Simulation summary

tetragonal CaCu2Se4Sr (space group No. 123)
functional: PBEsol
DOS near EF (about ±0.2 eV): 0.316 states/eV per atom

tetragonal S2Si, -4.5% uniaxial strain along [100], other dimensions held
functional: HSEsol
computed bandgap: 3.59 eV

Sr2HfNbO6 (space group P4/mmm)
functional: r2SCAN
DOS near EF (about ±0.2 eV): 0.227 states/eV per atom

rhombohedral AsGaInSb (space group No. 160), +1.2% biaxial strain in the (0001) plane
functional: PBE
lattice parameter along the a axis: 4.437 angstrom
lattice parameter c: 21.53 angstrom
crystallographic density Dx: 5.173 g/cm3
average distance from each atom to its closest neighbor: 2.668 angstrom
d_min(Sb–first shell): 2.689 angstrom
maximum first-shell bond length around antimony: 2.796 angstrom

wurtzite GaP (space group No. 186), -0.5% uniaxial strain along [11-20]
functional: PBE
computed bandgap: 1.40 eV
experiment: GaP (P63mc): band gap 2.19 eV (nanostructure, film, 10 K, photoluminescence excitation)

CuMn2BiTe4 (space group Cm), +3% biaxial strain in the (010) plane
functional: PBE
magnetic moment per atom: 1.24 μ_B/atom

rhombohedral N4Ti3Zr (space group No. 166), -1.6% biaxial strain in the (0001) plane
functional: MACE-MPA-0 (machine-learned potential)
average volume per atom: 10.0 A^3/atom

orthorhombic BaO6PbTi2 (space group No. 25), +2% uniaxial strain along [001], other dimensions held
functional: r2SCAN
remark: doubtful
average electron effective mass: 0.76 mₑ